With LDA, we obtain for a sheet of Pt3SSe2Te3 (remark: doubtful) a work function φ of 5.3 eV.
Calculations on AlB3N2P2 (Pmm2) with MACE-MPA-0+D3(BJ) (machine-learned potential) yield a volume per atom of 13 Å^3/atom.
Calculations on gamma-CuTi-type ZrAg with PBEsol (remark: without LO-TO splitting) yield a highest-frequency Γ mode without LO–TO splitting of 213 1/cm.
Calculations on Sr2BiFeO6 (Fm-3m) with MACE-MPA-0 (machine-learned potential) (remark: not the ground state) yield a bulk modulus of 146 GPa.
With PBEsol, we obtain for Cd6Sb3As (R-3m) an average DOS within approximately ±0.2 eV of the Fermi level of 0.322 states/eV per atom.
With SevenNet-0 (machine-learned potential), we obtain for Ta5N6 (P63/mcm) a volume per atom of 11 Å^3/atom. Experimentally, it has a volume of 10.92 Å³/atom (diffraction).
Calculations on TiVGe2Si2 (C2) with r2SCAN yield a heat of formation of -0.3 eV/atom.
Calculations on Al6AsP2Sb3 (Cm, No. 8) (uniaxially strained by +0.8% along [001]) with PBE yield a cell length a of 7.223 Å, a b of 12.47 Å, a c of 7.307 Å, a mass per unit volume of 3.558 g/cc, an average nearest-neighbor distance ⟨dNN⟩ of 2.488 Å and a d_min(P–first shell) of 2.404 Å.
With PBEsol, we obtain for calcium thiogallate (Cccm, No. 66) (uniaxially strained by +1.5% along [100]) a volume per atom of 22 Å^3/atom. Experiment gives unstrained CaGa2S4 (P21/c) a volume of 22.55 Å³/atom (270 K, diffraction).
Calculations on CaF2-type nickel disilicide (under +1.5% shear between [001] and [110]) with PBE yield a lowest optical-branch frequency at the BZ center (negative for an imaginary mode) of 291.1 1/cm.
Calculations on Ga7P6As (Cm, No. 8) with r2SCAN+D3(BJ)-ATM (remark: doubtful) yield an effective mass of electrons of 0.30 m_e.
Calculations on YSc5N6 (Pmmm, No. 47) (ε_biax = -2% in the (001) plane) with r2SCAN yield a cell length a of 3.168 Å, a b of 4.499 Å, a c of 9.816 Å, a mass per unit volume of 4.720 g/cc, an average nearest-neighbor distance ⟨dNN⟩ of 2.240 Å and a d_min(N–first shell) of 2.226 Å.